Simulation summary

As2CdRb2Sr (space group P-4m2) was studied in DD-r2SCANH, where its calculated widest band gap in the vicinity of the Fermi level equals 1.447 eV and its calculated energy gap between occupied and unoccupied states equals 1.447 eV.

When undoped Al2O5Si (Pnma) is measured, the band gap is 9.1 eV (single crystal, XPS valence edge plus core-level electron energy loss onset). The point defect Ni_Al (6-fold site) in sillimanite (Al2O5Si) (1 out of 8) was studied in DFT-HSE06 (remark: doubtful), where its calculated widest band gap in the vicinity of the Fermi level equals 2.767 eV.

Experiment gives undoped Al2O3 (θ, C2/m) a band gap of 7.4 eV. Within v2-sregTM, the point defect Re_Al (4-fold site) in θ-Al2O3 (space group C2/m) (12.5% Re-doped) (remark: doubtful) is found to have a calculated widest band gap in the vicinity of the Fermi level of 2.397 eV.

When Si (P63/mmc) is measured, the band gap is 1.2 eV (4-layer polytype, optical transmission). Within GFN1-xTB (tight binding), hexagonal diamond Si is found to have a calculated widest band gap in the vicinity of the Fermi level of 0.467 eV and a calculated energy gap between occupied and unoccupied states of 0.467 eV.